DFT results

| formula | space group | experimental value | method | calculated band-gap energy [eV] |
|---|---|---|---|---|
| wurtzite-derived Mg2SbN3 | Cmc21 | - | HSE06 | 2.7 |
| trigonal lanthanum actinium oxide (LaAcO₃) | P3m1, no. 156 | - | HSE06 | 5.2 |
| CdSnSiO5 | C2/c | - | DD-RSH-CAM with spin-orbit coupling | 5.9 |
| orthorhombic calcium manganese arsenide (CaMnAs₂) | Imm2, no. 44 | - | HSE06 | 0.3 |
| tetragonal LuOI | P4/nmm, no. 129 | - | HSE06 | 4.2 |
| tetragonal MgCdSi₂As₄ | I-4, no. 82 | - | HSE06 | 1.9 |
| Ca2Ti3O8 | C2/m | - | HSE06 | 4.4 |
| rhombohedral potassium chromium selenide (KCrSe₂) | R-3m, no. 166 | - | HSE06 | 1.6 |
| monoclinic TaI₃F₆ | C2, no. 5 | - | HSE06 | 2.1 |
| sulvanite-type Cu₃VTe₄ | - | - | HSE06 | 1.1 |
| RbLiZnO2 | I-4m2 | - | HSE06 | 3.9 |
| orthorhombic LuTeI | Pmmn, no. 59 | - | DD-r2SCANH with spin-orbit coupling | 2.2 |
| triclinic copper magnesium tantalum oxide (CuMg₂TaO₅) | P1, no. 1 | - | r2SCAN | 2.3 |
| orthorhombic Ca(N₃)₂ | Fddd, no. 70 | - | HSE06 | 4.8 |
| tetragonal rubidium lithium copper telluride (Rb₂LiCuTe₂) | P-4m2, no. 115 | - | HSE06 | 2.1 |
| trigonal WSeS | P-3m1, no. 164 | WSeS (P3m1): optical gap = 1.9 eV (film, 1 layer, 0 K, photoluminescence) | HSE06 | 1.5 |
| rhombohedral ZrTaB₂N | R3m, no. 160 | - | r2SCAN | 0.0 |
| tetragonal sodium lithium zinc iodide (NaLi₃Zn₂I₈) | P-4, no. 81 | - | G0W0 with spin-orbit coupling | 5.4 |
| TiIn12N2 | P-3m1 | - | r2SCAN+rVV10 | 0.0 |
| PdZrSe2S2 | R-3m | - | r2SCAN+rVV10 | 0.3 |
| hexagonal silver niobium sulfide (AgNbS₂) | P6₃mc, no. 186 | - | HSE06 | 0.3 |
| Na2AuSb | P63/mmc | - | HSE06 | 0.0 |
| tetragonal KBa(N₃)₂F | I4/mcm, no. 140 | - | HSE06 | 4.3 |
| hexagonal zirconium bromide (ZrBr₂) | P6₃/mmc, no. 194 | - | HSE06 | 1.0 |